Computed values

Compound	Space group	Case	Theory	Volume per atom [Å^3/atom]	lab value
orthorhombic Zn₂TaN₃	Cmc2₁, No. 36	-	rev-vdW-DF2	12.8	-
trigonal LiAu₂ZnAl	P3m1, No. 156	-	SevenNet-0 (machine-learned potential)	17.7	-
orthorhombic ordered Ti₀.₅Hf₀.₅Ga₀.₅Al₀.₅	Pmmm, No. 47	-	MACE-MPA-0 (machine-learned potential)	17.0	-
orthorhombic BiInSb₂Te₆	Imm2, No. 44	-	r2SCAN	32.4	-
rhombohedral CaHgI₂	R3̄m, No. 166	-	LDA	36.1	-
orthorhombic molybdenum diboride	Pmmn, No. 59	-	HSE06	9.4	MoB2 (P6/mmm): volume = 8.14 Å³/atom (diffraction)
cubic Sr₃MgO	Pm3̄m, No. 221	-	HSE06	30.0	-
D019 Ti3In	P63/mmc	-	PET-OMat-S (machine-learned potential)	18.2	-
SrZnGeS4	I-4	-	HSE06	24.1	-
monoclinic ordered Cs₀.₅K₀.₅GeF₃	Pm, No. 6	-	r2SCAN+D3(BJ)-ATM+SOC	19.8	-
hexagonal ordered InGa₀.₅Al₀.₅O₃	P6̄m2, No. 187	at 10 GPa	PBEsol	10.7	-
orthorhombic GaAl₃N₃P	Amm2, No. 38	at 3 GPa	LDA	12.2	-
orthorhombic InAl₂As₃	Imm2, No. 44	-2.4% biaxial strain in the (001) plane	HSE06	23.9	-
Al2ZrO5	Cmcm	+1% biaxial strain in the (001) plane	MACE-MPA-0 (machine-learned potential)	11.6	-
tetragonal YMnRuSi₂	I4̄m2, No. 119	-	MACE-MPA-0 (machine-learned potential)	16.4	-
TiPtSi	F-43m	at 8 GPa	r2SCAN	16.2	-